UNiGa$_{5}$ in P4/mmm, #123, neutral Ga antisite on the Ni site, 28-atom cell; DFT (PBEsol) (remark: not the ground state); average DOS within approximately ±0.4 eV of the Fermi level 0.986 states/eV per atom; spin polarisation near the Fermi level 40.91 %; maximum local spin moment 1.454 Bohr magnetons
Ta$_{2}$Pd in Fmmm, #69, neutral vacant Ta site, 27-atom cell, Ta-rich; MACE-MPA-0 (machine-learned potential); energy of formation 2.56 eV
Mg3ZrIr4 in Im-3m, neutral Zr vacancy, 32-atom cell; r2SCAN meta-GGA (remark: doubtful: the average over energy may be far from the value at the Fermi level itself, and can even change the other way); average DOS within approximately ±0.4 eV of the Fermi level 0.536 states/eV per atom
TiZrTaSe$_{6}$ in R3, #146, 2D sheet, 1 layer; r²SCAN+D3(BJ); energy of cleavage 0.42 J m⁻²
Sc$_{3}$Zr$_{2}$N$_{4}$ in R$\bar{3}$m, #166; DFT (PBEsol) (remark: without LO-TO splitting); highest Γ-point phonon frequency 581 1/cm
Cs$_{2}$TaCl$_{6}$ in P$\bar{3}$m1, #164; DFT-LDA; cell volume per atom 26.5 Å³ per atom; vs experiment: Cs2TaCl6 (Fm-3m): volume 30.10 Å³/atom (200 K, diffraction)
Mn$_{2}$VPO$_{7}$ in Cm, #8; r2SCAN meta-GGA; lattice constant a 6.437 Å; b-axis length 8.582 Å; c lattice constant 4.806 Å
Si$_{4}$GeSn$_{3}$ in Cmm2, #35, neutral vacant Si site (next to 1 Ge, 2 Si and 1 Sn), 32-atom cell, from the pure elements; r²SCAN+SOC; energy of formation 1.45 eV
BaAgVTe3 in P21/m, (010) surface, 8.5 Å film; HSE06 hybrid DFT; electron affinity 4.17 eV
tungsten diphosphide in C2/m, #12, Sc-on-W substitution, 25% Sc; DFT (PBEsol) (remark: doubtful: the average over energy may be far from the value at the Fermi level itself, and can even change the other way); average DOS within approximately ±0.4 eV of the Fermi level 0.281 states/eV per atom
Sc$_{4}$PdNi$_{2}$Cu in R$\bar{3}$m, #166; DFT (PBEsol); average DOS within approximately ±0.4 eV of the Fermi level 0.712 states/eV per atom
Cd$_{2}$SeTe in Cm, #8; HSE06 hybrid DFT; theoretical largest energy gap near the Fermi level 1.159 eV; theoretical ε(lowest unoccupied) − ε(highest occupied) 1.159 eV
(101)-oriented Mn$_{2}$GeSe$_{4}$ surface in I$\bar{4}$2m, #121, 5.1 Å film; HSE06 hybrid DFT (remark: not the ground state); theoretical E$_{g}$ 2.13 eV
(100)-oriented LaFeSi$_{2}$ surface in Cmcm, #63, 8.2 Å film; optB88-vdW (remark: doubtful); E$_{vac}$ − E$_{F}$ 3.20 eV
ScTeI in Pmmn, #59; r²SCAN+rVV10; theoretical E$_{g}$ 1.01 eV
SrPdP in P63/mmc, (11-20) surface, 8.2 Å film; BLYP; average DOS within approximately ±0.2 eV of the Fermi level 0.712 states/eV per atom